## monoclinic Cr3Te2S2 (C2/m, No. 12)
DFT (r2SCAN) results
atomic volume: 21.6 Å3/atom

## monoclinic BiMgVO5 (P2_1/c, No. 14)
r2SCAN+U results
atomic volume: 13.9 Å3/atom

## Rh2FeSn (I4/mmm)
OFR2 results
atomic volume: 14.7 Å3/atom

## monoclinic Li3BiO4 (P2/c, No. 13)
DFT (r2SCAN) results
atomic volume: 10.2 Å3/atom

## Ca2As2O7 (C2)
DFT (r2SCAN) results
atomic volume: 14.4 Å3/atom

## monoclinic Ca2Ni3O8 (C2/m, No. 12)
r2SCAN+rVV10 results
atomic volume: 10.9 Å3/atom

## fcc NbH2
DFT (r2SCAN) results
atomic volume: 7.8 Å3/atom
observed: volume 7.92 Å³/atom (diffraction)

## rhombohedral Na2Sn(BO3)2 (R-3, No. 148)
DFT (r2SCAN) results
atomic volume: 10.8 Å3/atom

## orthorhombic CaB2C6 (Amm2, No. 38)
DFT (r2SCAN) results
atomic volume: 11.4 Å3/atom

## tetragonal CoZn (P4/mmm, No. 123)
DFT (r2SCAN) results
atomic volume: 12.1 Å3/atom

## hexagonal Ta2Fe3Ge (P6_3/mmc, No. 194)
DFT (r2SCAN) results
atomic volume: 13.6 Å3/atom

## rhombohedral BaRu6Rh6Si6 (R-3m, No. 166), non-spin-polarized
DFT (r2SCAN) results
atomic volume: 15.4 Å3/atom